DFT results

* Ba2(NO3)(OH)3 (P-62m): r2SCAN, of the electrons alone, at long wavelengths birefringence 0.050, n 1.667 [measured: size of the birefringence = 0.08 (at 589.6 nm, retardation in a polarizing microscope)]
* BaS2O3 (No. 62): HSE06, of the electrons alone, at long wavelengths birefringence 0.043, n 1.771